First-principles data

| formula | symmetry | case | method | result | lab value |
|---|---|---|---|---|---|
| Sn3MgO4 | Amm2 | +0.8% biaxial strain in the (001) plane | PBE+D3(BJ) | lowest q = 0 optical phonon frequency ν_opt (minus sign if imaginary) 76.32 cm-1; average ε∞ 6.385 | - |
| K3BaSe2Cl | P4/mmm | - | PET-OMat-S (machine-learned potential) | lowest q = 0 optical phonon frequency ν_opt (minus sign if imaginary) -43.22 cm-1 | - |
| LaH2F | P6/mmm | - | GGA-PBEsol | lowest q = 0 optical phonon frequency ν_opt (minus sign if imaginary) 46.41 cm-1; average ε∞ 3.985 | - |
| TaOs2Al | Fm-3m | keeping the VOs2Al lattice | DFT-LDA | lowest q = 0 optical phonon frequency ν_opt (minus sign if imaginary) 204.3 cm-1 | - |
| NbCu | R-3m | - | SevenNet-l3i5 (machine-learned potential) | lowest q = 0 optical phonon frequency ν_opt (minus sign if imaginary) 91.42 cm-1 | - |
| distrontium germanide | P63/mmc | - | SevenNet-0 (machine-learned potential) | lowest q = 0 optical phonon frequency ν_opt (minus sign if imaginary) 14.18 cm-1 | - |
| ZrSnS4 | P2/m | - | vdW-DF | lowest q = 0 optical phonon frequency ν_opt (minus sign if imaginary) 21.95 cm-1 | - |
| hafnium triselenide | - | 2D sheet | WC | lowest q = 0 optical phonon frequency ν_opt (minus sign if imaginary) 39.48 cm-1 | - |
| rock-salt silver(I) chloride | Fm-3m | biaxially strained by +1% in the (001) plane | DFT-LDA | lowest q = 0 optical phonon frequency ν_opt (minus sign if imaginary) 116.2 cm-1; average ε∞ 5.815; orientationally averaged refractive index in the long-wavelength limit 2.411 | unstrained AgCl (Fm-3m): electronic permittivity = 3.92 (298 K), refractive index = 2.071 (at 589.3 nm) |
| W3Ti2 | C2/m | - | EAM (force field) | lowest q = 0 optical phonon frequency ν_opt (minus sign if imaginary) 97.05 cm-1 | - |
| WSSe | P-3m1 | +3% biaxial strain in the (0001) plane, other dimensions held | PBE+D3(BJ) | lowest q = 0 optical phonon frequency ν_opt (minus sign if imaginary) 23.20 cm-1 | - |
| ordered Hf0.5Zr0.5 | P-6m2 | biaxially strained by -3% in the (0001) plane | PET-OMAD-S (machine-learned potential) | lowest q = 0 optical phonon frequency ν_opt (minus sign if imaginary) 51.08 cm-1 | - |
| ordered Ta0.5Nb0.5C | Pmm2 | keeping the TaNbN2 lattice | PET-OMAD-S (machine-learned potential) | lowest q = 0 optical phonon frequency ν_opt (minus sign if imaginary) 138.1 cm-1 | - |
| B2 MgAg | - | biaxially strained by -1.5% in the (111) plane | SevenNet-0 (machine-learned potential) | lowest q = 0 optical phonon frequency ν_opt (minus sign if imaginary) 165.1 cm-1 | - |
| tetragonal AgI | P4/nmm | +1.5% biaxial strain in the (001) plane | PBE+D3 | lowest q = 0 optical phonon frequency ν_opt (minus sign if imaginary) -27.14 cm-1 | - |
| barium sulphide | P63/mmc | starting prototype: wurtzite | DFT-LDA | lowest q = 0 optical phonon frequency ν_opt (minus sign if imaginary) 60.91 cm-1; average ε∞ 4.075; orientationally averaged refractive index in the long-wavelength limit 2.019; birefringence Δn (ne − no) 0.128 | BaS (Fm-3m): refractive index = 2.155 (at 589 nm, 298 K); BaS (rock-salt, Fm-3m): electronic permittivity = 4.64 |